Simulation summary

ordered Sn0.625Ge0.125Si0.25 [#8] by GGA-PBE → mean atomic volume 30.5 A^3/atom
HgTe [F-43m] by Stillinger-Weber (force field) → mean atomic volume 33.7 A^3/atom [experiment: volume 33.85 Å³/atom (diffraction)]
ordered Sn0.25Ge0.5Si0.25O2 [#2] by GGA-PBE → mean atomic volume 10.2 A^3/atom
Li2HfO3 (lithium hafnate) [#15] by MACE-MPA-0+D3(BJ) (machine-learned potential) → mean atomic volume 9.8 A^3/atom
AlW2Mo3 [Pm] by EAM (force field) → mean atomic volume 16.2 A^3/atom
ZrTi5N6 [#12] by GGA-PBE → mean atomic volume 10.0 A^3/atom
Sn3SbAs2 [Immm] by GGA-PBE → mean atomic volume 26.2 A^3/atom
Al2InGa3Sb6 [#8] by r²SCAN → mean atomic volume 30.1 A^3/atom
beta-silicon carbide by LDA → mean atomic volume 10.2 A^3/atom [experiment: volume 10.35 Å³/atom (diffraction)]
ordered BiOI0.75Br0.25 [#6] by GGA-PBEsol → mean atomic volume 24.1 A^3/atom
ordered In0.5Ga0.5Sb [#8] by GGA-PBEsol → mean atomic volume 31.6 A^3/atom
ordered Al0.5Ga0.5As [#123] by PET-OMat-S (machine-learned potential) → mean atomic volume 19.1 A^3/atom
SnGe2N4 [Pm] by GGA-PBEsol → mean atomic volume 13.5 A^3/atom
beta-NaFeO2-type magnesium silicon nitride by LDA → mean atomic volume 10.4 A^3/atom
ordered Cd0.8Zn0.2Te [#44] by bond-order (force field) → mean atomic volume 32.6 A^3/atom
CuPt-type GaAs0.5Sb0.5 by GGA-PBE → mean atomic volume 27.0 A^3/atom